Computed values

Compound & Space group & Theory & Remark & Energy of formation [eV per atom] & lab value \\
\hline
CSiO4 & P-6m2 & SevenNet-0+D3(BJ) (machine-learned potential) & - & -1.72 & - \\
ZrNbSi2 & Pmc21 & DFT-PBEsol & - & -0.82 & - \\
Zr₅Fe₄As₄ (zirconium iron arsenide) & R3m, No. 160 & DFT-PBE & - & -0.52 & - \\
Y-Sn compound YSn₂ & Cmce, No. 64 & SevenNet-0 (machine-learned potential) & - & -0.55 & YSn2 (Cmcm): formation enthalpy -194.5 kJ/mol (direct isoperibol calorimetry) \\
Ba2TaIrO6 & P4/mmm & optB88-vdW & - & -2.75 & - \\
W₄MoN₅ (tungsten molybdenum nitride) & P6̄m2, No. 187 & PET-OMAD-S (machine-learned potential) & - & -0.35 & - \\
magnesium metasilicate & C2/m, No. 12 & DFT-r2SCAN & doubtful: it includes the strain energy of another functional's geometry & -2.86 & MgSiO3 (enstatite, Pbca): formation enthalpy -1550 kJ/mol (298 K) \\
Ir-Ru-Ni compound IrRu₂Ni & P6̄m2, No. 187 & PET-OMat-S (machine-learned potential) & - & 0.08 & - \\